{"formula": "PdSr2O3", "sg": "Immm, orthorhombic", "xc": "HSE06@PBE", "calculated smallest direct gap [eV]": 2.299}
{"formula": "In2YN3", "sg": "C2/c, monoclinic", "xc": "LDA", "calculated smallest direct gap [eV]": 1.021}
{"formula": "ZrSiC2", "sg": "P63mc, hexagonal", "case": "+3% biaxial strain in (0001), no Poisson relaxation", "xc": "GW (G₀W₀@PBEsol)", "calculated smallest direct gap [eV]": 1.329}
{"formula": "GeSiO4", "sg": "Cmmm, orthorhombic", "case": "in the SnSiO4 lattice", "xc": "LDA", "calculated smallest direct gap [eV]": 0.838}
{"formula": "ZnGeO3 (zinc metagermanate)", "sg": "R3c, rhombohedral", "case": "in the ZnSnO3 lattice", "xc": "PBEsol", "remark": "doubtful: the gap is so narrow that the bands may be crossed or inverted", "calculated smallest direct gap [eV]": 0.064}
{"formula": "BaSrTi2O6 (BST50)", "sg": "P4mm, tetragonal", "case": "+2.4% [100] uniaxial strain, lateral dimensions fixed", "xc": "PBEsol", "calculated smallest direct gap [eV]": 2.318, "lab value": "BaSrTi2O6 (alloy, Pm-3m): smallest direct gap = 3.96 eV (film, optical transmittance)"}
{"formula": "AlGa3As4", "sg": "Amm2, orthorhombic", "xc": "HSE06", "calculated smallest direct gap [eV]": 1.350, "lab value": "Ga0.75Al0.25As (alloy, F-43m): band gap = 1.81 eV (film, 300 K, direct, reflectivity)"}
{"formula": "Rb2CaHfSe4", "sg": "C2/m", "case": "+1.2% uniaxial strain along [100]", "xc": "HSE06@PBE", "calculated smallest direct gap [eV]": 1.989}
{"formula": "SiGe", "sg": "P3m1", "case": "+2.4% biaxial strain in the (0001) plane", "xc": "GW (G₀W₀@PBE)", "remark": "doubtful: the step to a band edge, which was taken from another method's bands, may not hold here", "calculated smallest direct gap [eV]": 0.705}
{"formula": "PtZrS4", "sg": "P2/m, monoclinic", "case": "uniaxial strain ε = +1.2% along [010]", "xc": "LDA", "calculated smallest direct gap [eV]": 0.714}
{"formula": "löllingite (iron diarsenide)", "xc": "GW (G₀W₀@PBEsol)", "calculated smallest direct gap [eV]": 0.642}
{"formula": "quartz (silica)", "sg": "P3221, trigonal", "xc": "r2SCAN", "calculated smallest direct gap [eV]": 6.513, "lab value": "SiO2 (P42/mnm): optical gap = 8.75 eV (single crystal, 290 K, optical absorption threshold)"}
{"formula": "Sc2YN3", "sg": "Immm, orthorhombic", "xc": "HSE06", "calculated smallest direct gap [eV]": 1.621}
{"formula": "alpha-tin monoxide", "sg": "P4/nmm, tetragonal", "case": "under biaxial strain of +2.4% in the (001) plane", "xc": "LAK", "calculated smallest direct gap [eV]": 2.292, "lab value": "unstrained SnO (P4/nmm): smallest direct gap = 2.27 eV"}
{"formula": "Al2GaIn2As5", "sg": "R3m, rhombohedral", "xc": "r2SCAN", "calculated smallest direct gap [eV]": 0.687}
{"formula": "cubic SZO", "xc": "r2SCAN", "calculated smallest direct gap [eV]": 4.201}